Boltzmann equation in r2SCAN gives CsNdCdTe3 [Cmcm, #63] a fractional contribution of intermode tunnelling to κph at T = 300 K from the phonon Boltzmann equation in r2SCAN of 10.43 %, an anisotropy factor κ_lat(max)/κ_lat(min) at T = 300 K from the BTE with the r2SCAN meta-GGA of 3.89, a worst-direction phonon thermal conductivity kph at 300 K (Boltzmann transport, r2SCAN) of 0.28 W/(m K), a r2SCAN BTE mode-averaged phonon linewidth normalized by frequency at 300 K of 2.93 % and a r²SCAN-calculated mean κph at 300 K of 0.70 W/(m K).
DFT-HSE06 predicts that Al2Sn2O7 [C2/c, #15] has a volume of 12.9 Å^3/atom.
DFT-r2SCAN gives Ta4FeGa [P4/mmm, #123] a G of 68 GPa and a modulus of elasticity in tension of 182 GPa.
r2SCAN's bands fitted to HSE06's (without spin-orbit coupling) gives NaBeAs [P63/mmc] (temperature: 900, bands: hse06, carriers: holes, doping: 19) a HSE06 band gap of the band structure used of 1.99 eV.
DFT-r2SCAN gives the (1 0 3) surface of SrCu4Si3 [P4/mmm, #123] a specific surface energy of 1.03 J/m².
r2SCAN+rVV10 predicts that Hf6ON [R-3, #148] has a K0 of 163 GPa.
r2SCAN+rVV10 gives Sr2AsCl [R-3m] a K0 of 33 GPa.
r2SCAN+U gives CoPtAsO6 [P-31c] a density of 7.60 g/cc, an energy above the lowest-energy combination of other phases of 41 meV atom⁻¹ and a Fermi-level density of states of 0.35 per eV per atom.
DFT-r2SCAN gives CrNi12Si3 [P4/mmm, #123] a density of 8.30 g/cc, an energy above the lowest-energy combination of other phases of 17 meV atom⁻¹, a cohesive energy per atom of 4.88 eV/atom and a Fermi-level density of states of 0.57 per eV per atom.
DFT-r2SCAN gives the (01-13) surface of Sc3Cu2Ga [P-3m1, #164] a work function φ of 3.58 eV.
DFT-r2SCAN gives RbSc(SeO3)2 [P6_3mc, #186] a calculated bandgap energy of 4.72 eV. In the lab, it shows an optical gap of 4.9 eV (298 K, UV-vis diffuse reflectance).
GW (G0W0@r2SCAN) gives SiPN3 [P2_1, #4] a calculated bandgap energy of 6.74 eV.
r2SCAN, with independent particles predicts that FeCo5Ga2 [I4/mmm, #139] has a film k at 365 nm of 2.47 and an index of refraction of the film at 365 nm of 2.03.
r2SCAN, for the best-conducting or the mean polarisation predicts that ZrTa2N [P4/nmm, #129] (remark: above a zero of ε1 at 2.24 eV that is too damped to count) has a lowest plasmon energy for the most conductive or the average polarisation of 20.27 eV.
DFT-r2SCAN gives the (1 1 2) surface of CaLaMgTaO6 [P2_1, #4] a specific surface energy of 1.33 J/m².
Boltzmann equation in r2SCAN+U gives CaLaCoNbO6 [Pc, #7] (remark: without scattering by spins) a r2SCAN+U Boltzmann-transport phonon thermal conductivity anisotropy factor (highest/lowest direction) at T = 300 K of 1.21, a lowest directional κL at 300 K (r2SCAN+U, phonon BTE) of 2.60 W/(m K) and a κl,avg at T = 300 K from r²SCAN+U of 2.93 W/(m K).